DFT results

spinel mercury chromium sulfide was studied in GGA-PBEsol, where its energy of formation equals -0.59 eV per atom.

AuMg₃ in P6₃/mmc, #194 (+1.6% isotropic strain within the (0001) plane) was studied in GGA-PBE, where its volume equals 21.0 Å³ per atom. As measured, unstrained AuMg3 (P63/mmc) has a volume of 19.72 Å³/atom (diffraction).

Within r²SCAN, Ag₂F₈MnTi in I4̄, #82 is found to have a largest spin moment on one atom of 4.570 μB.

HZO in Pc, #7 was studied in PET-OMAD-S (machine-learned potential), where its volume equals 11.5 Å³ per atom.

BCTaW in P6̄m2, #187 was studied in PET-OMAD-S (machine-learned potential), where its volume equals 13.0 Å³ per atom.

AlPS₂Te₂ in C2, #5 (+1.5% isotropic strain within the (001) plane) was studied in PBE+D3(BJ), where its volume equals 28.8 Å³ per atom.

ZnHgCl4 in P-4m2 was studied in PET-OMat-S+D3(BJ) (machine-learned potential) (remark: without LO-TO splitting), where its top optical phonon equals 278 cm⁻¹.

Within GGA-PBE, Ba₂NdO₆Sb in R3̄, #148 (under uniaxial strain of -2.4% in the [0001] direction) is found to have a largest spin moment on one atom of 2.969 μB.

Ta4C3N in Fmm2 (+3.38% shear strain between [100] and [010]) was studied in r²SCAN+rVV10 (remark: doubtful: it includes the strain energy of another functional's geometry), where its energy relative to the unstrained cell equals 5.326 meV/atom.

hexagonal LaCl3 in P63/m (+3.6% biaxial strain in the (0001) plane) was studied in GGA-PBE, where its lowest optical phonon at the zone centre (negative if imaginary) equals 75.01 cm⁻¹, its mean electronic relative permittivity equals 3.609, its long-wavelength refractive index (mean over directions) equals 1.900 and its birefringence (extraordinary less ordinary index) equals 0.114. When unstrained LaCl3 (P63/m) is measured, the refractive index is 1.9 (at 335 nm, at emission peak wavelength). When unstrained LaCl3 (hexagonal, P63/m) is measured, the electronic permittivity is 3.71 (single crystal, along c, IR reststrahlen reflection fit).

Within TPSS, MgZnSSe in P3m1 is found to have a calculated band gap of 2.11 eV.

Within SevenNet-0 (machine-learned potential), Fe₂IrNi₅ in I4/mmm, #139 is found to have a shear modulus (Hill average) of 50.20 GPa, a Young's modulus (Hill average) of 136.8 GPa, an elastic constant C11 of 260.2 GPa, an elastic constant C12 of 97.24 GPa, an elastic constant C13 of 142.8 GPa and an elastic constant C33 of 208.8 GPa.

Ti2AlC MAX phase in P63/mmc (at 12 GPa) was studied in GGA-PBE, where its lattice constant a equals 2.994 Å, its lattice constant c equals 13.38 Å, its density equals 4.309 g/cm³, its mean distance to the nearest neighbour equals 2.254 Å, its shortest distance from Al to its first shell of neighbours equals 2.797 Å and its longest distance from Al to its first shell of neighbours equals 2.994 Å. In the lab, Ti2AlC (211 MAX phase, P63/mmc) at ambient pressure shows a density of 4.1 g/cm³. In the lab, Ti2AlC (H phase, Cr2AlC type, P63/mmc) at ambient pressure shows a = 3.06, c = 13.62 Å.

TiMo in Pm-3m was studied in r²SCAN, where its volume equals 15.7 Å³ per atom.

Within r²SCAN, HgPbSeTe in P3m1, #156 is found to have a volume of 37.2 Å³ per atom.

Within SevenNet-l3i5 (machine-learned potential), cesium lead trichloride in R3m, #160 is found to have a volume of 37.8 Å³ per atom. Experiment gives CsPbCl3 (Pm-3m) a volume of 35.22 Å³/atom (diffraction).

HfMoN₂ in P6̄m2, #187 (+2% equibiaxial strain in (0001), other strain components zero) was studied in GGA-PBEsol (remark: without LO-TO splitting), where its top optical phonon equals 515 cm⁻¹.

Within GGA-PBE, berlinite (aluminum orthophosphate) (pressurized to 5 GPa) is found to have a mean electron mass of 0.49 electron masses.

Ag2GaAlS4 in Aem2 was studied in HSEsol, where its calculated band gap equals 1.30 eV.

Mg₂O₅Zn₃ in R3̄m, #166 (pressurized to 6 GPa) was studied in r²SCAN, where its hole mass (harmonic mean over directions) equals 1.232 m_e.

Within PBE+D3(BJ), BiSb₅Te₆ in P3m1, #156 is found to have a lattice constant a of 4.313 Å, a lattice constant c of 23.48 Å, a density of 6.949 g/cm³ and a mean distance to the nearest neighbour of 3.031 Å.

Within GGA-PBEsol, Cl₁₀Cs₆FeZn in I4̄2m, #121 is found to have a density of 3.534 g/cm³, a mean distance to the nearest neighbour of 2.784 Å, a lattice constant a of 9.127 Å, a lattice constant c of 14.36 Å and a mean distance from the Fe site to its 4 nearest neighbours of 2.258 Å.

Ta₂W in Fmmm, #69 was studied in GGA-PBEsol, where its density equals 17.87 g/cm³, its mean distance to the nearest neighbour equals 2.753 Å, its lattice constant a equals 3.223 Å, its lattice constant b equals 4.614 Å, its lattice constant c equals 13.64 Å and its mean distance from the Ta site to its 8 nearest neighbours equals 2.809 Å.

Within GGA-PBEsol, moganite (SiO2) in C2/c is found to have a volume of 13.0 Å³ per atom. When it is measured, the volume is 12.67 Å³/atom (298 K, diffraction).

Within MACE-MPA-0 (machine-learned potential), GeHfSiW in Pmmm, #47 is found to have a bulk modulus of 183 GPa.

MnRu₃ in P6₃/mmc, #194 was studied in MACE-MPA-0 (machine-learned potential), where its volume equals 13.4 Å³ per atom.

HfO₆Zr₂ in P3̄m1, #164 (pressurized to 10 GPa) was studied in GGA-PBE, where its change in volume equals -3.778 %.

Within LDA, Br₃Cs₂I₃Sn₂ in Pmmm, #47 (+0.75% isotropic strain within the (001) plane) is found to have a volume of 41.6 Å³ per atom.

Mg₃S₅TeZn₃ in P3m1, #156 was studied in r²SCAN, where its mean electron mass equals 0.23 electron masses.

NiB in Cmcm (-0.75% uniaxial strain along [001]) was studied in GGA-PBEsol, where its lowest optical phonon at the zone centre (negative if imaginary) equals 210.6 cm⁻¹.

Within GFN1-xTB (tight binding), Al₂AsP in P4̄m2, #115 is found to have a volume of 21.4 Å³ per atom.

zinc blende GeSi in F4̄3m, #216 (+0.8% isotropic strain within the (001) plane) was studied in PET-MAD-S 1.6 (machine-learned potential), where its energy relative to the unstrained cell equals 1.189 meV/atom and its mean in-plane stress, positive in tension equals 1.054 GPa.